Simulation summary

1. anatase-type SnO2 (I41/amd), -3% biaxial strain in the (100) plane: DFT-PBEsol mean atomic volume 13 Å3/atom; vs expt.: unstrained SnO2 (P42/mnm): volume = 11.91 Å³/atom (diffraction)
2. tetragonal HfNi2Si2 (#139), (001) plane strained biaxially by +2%: DFT (r2SCAN) mean atomic volume 14 Å3/atom
3. orthorhombic Sr2BiNbO6 (#25): DFT-PBEsol mean atomic volume 17 Å3/atom
4. Ti3MoN2 (Imm2): MACE-MPA-0 (machine-learned potential) mean atomic volume 13 Å3/atom
5. Ti2SiGe (Pmmm): DFT-PBEsol mean atomic volume 15 Å3/atom
6. rhombohedral ZrNb3C4 (#166): DFT-PBEsol mean atomic volume 11 Å3/atom
7. cubic Ba2CeRuO6 (#225): SevenNet-0 (machine-learned potential) mean atomic volume 15 Å3/atom
8. trigonal Ga2AlSb3 (#156): DFT-PBEsol mean atomic volume 29 Å3/atom
9. TiGeSi2O8 (Immm): MACE-MPA-0 (machine-learned potential) mean atomic volume 9 Å3/atom
10. AlIn5N6 (P31m): GFN1-xTB (tight binding) mean atomic volume 16 Å3/atom
11. cubic Ag2SeBr6 (#225): PBE+D3(BJ) mean atomic volume 28 Å3/atom
12. trigonal Ga6P5As (#156), (0001) plane strained biaxially by +1%: PBE+D3 mean atomic volume 22 Å3/atom